First-principles data

GGA-PBE gives H2N–Si(O)(O)–NH–Si(O)–OH dimers an E_strain + E_steric of 0.90 eV per dimer and an ionisation energy I of 4.17 eV.
In the lab, PrPt2 (Fd-3m) shows a volume of 19.09 Å³/atom (diffraction). r²SCAN gives cubic Laves phase PrPt2 a volume of 19.6 Å³ per atom.
PBE-D4 gives MOF-74(Zn) with 3 out of 6 Zn atoms replaced by Ni and F on the aromatic rings a magnitude of the PH3 adsorption energy of 98.8 kJ/mol, a density of 1.36 g/cm³, a diameter of the largest included sphere (D_i) of 11.2 Å and a maximum diameter of a sphere that can diffuse through of 9.7 Å.
r²SCAN predicts that NaAgH2 (I-42d) has a density of 4.22 g/cm³, an energy relative to competing phases of 62 meV/atom and a cohesive energy of the solid of 2.24 eV atom⁻¹.
r²SCAN predicts that the (211) PtZn surface (Pm-3m) has a γ_surf of 1.38 J m-2.
a hybrid's calculation of manganese's light (HSE06 ΔSCF on r2SCAN+U's structure, scaled to measurement) predicts that BaZnCl4 (Pnna) has a Mn²⁺ emission energy of 2.24 eV.
When Pt3In (Pm-3m) is measured, the volume is 15.86 Å³/atom (diffraction). r²SCAN predicts that L12 Pt3In has a volume of 16.2 Å³ per atom.
r²SCAN gives the (211) surface of B4AsP3 (P-43m) (remark: may be polar) a γ_surf of 2.27 J m-2.
r²SCAN predicts that Cs2GaF5 (P4/mmm) has a density of 4.15 g/cm³, an energy relative to competing phases of -22 meV/atom and a cohesive energy of the solid of 4.13 eV atom⁻¹.
GGA-PBE gives H2N–Si–Si(O)–OCH3 dimers an E_strain + E_steric of 0.92 eV per dimer and an ionisation energy I of 3.78 eV.
r2SCAN+U predicts that NaNi2MnO6 (C2) has a volume of 11.7 Å³ per atom.
r2SCAN+rVV10 gives cesium tetrachloropalladate(II) (I4/mmm) a computed band gap of 2.01 eV.
r2SCAN+rVV10 predicts that cesium bismuthide (Fm-3m) has a magnetic moment of 0.00 μ_B/atom.
r²SCAN predicts that Zr4N5 (C2/m) has a ΔH_f of -1.84 eV atom⁻¹.
r2SCAN+rVV10 predicts that zirconium tetrachloride (Pca2_1) has a computed band gap of 3.98 eV.
r2SCAN+rVV10 gives Li2PtCl6 (P-31m) a magnetic moment of 0.00 μ_B/atom.
PBEsol predicts that Si: the Si(001) surface with 2 P, 1 Si and 1 H added, structure 0c6df4 has an energy change from the start of -1.24 eV.
r²SCAN predicts that LuSF (R-3m) has a Wulff-averaged surface energy of 0.70 J m-2, a percentage of total facet area from the dominant form in the equilibrium morphology of 72 %, a Wulff shape flatness of 1, a particle elongation (Gibbs–Wulff construction) of 1.36, a Wadell sphericity of the Wulff polyhedron of 0.87 and a formation energy at a particle size of 5 nm of -3.117 eV atom⁻¹.
HSE06 without dispersion (on r2SCAN+D4's structures) predicts that B2S2O9 (C2) (scheme: MBD, parts: layers) has a HSE06 exfoliation energy without dispersion correction of -3.3 meV/Å².
r2SCAN+rVV10 predicts that LaCoSb2 (P4/nmm) has a site magnetic moment (max.) of 1.43 Bohr magnetons, a net magnetization of 0.00 T, an absolute DOS spin polarization at E_F of 0.0 % and an energy change from FM to the most stable non-FM ordering of -21.3 meV per magnetic atom.
In the lab, Y (hcp, P63/mmc) shows a work function of 3.1 eV (polycrystal). GGA-PBE predicts that the (0001) hcp yttrium surface has a work function of 3.28 eV.
r2SCAN+rVV10 predicts that the (100) half-Heusler lanthanum platinum bismuthide surface (F-43m) (another cut of the same face) has a γ_surf of 1.10 J m-2.
r2SCAN+rVV10 predicts that Hf3PbB (Pm-3m) has a magnetic moment of 0.00 μ_B/atom.
PBE predicts that NbN/AlN (6 ML)/GaN at −1% strain with In in channel plane 4 (remark: planes in order from the GaN) has a buckling height of the least buckled nitride plane of 0.59 Å.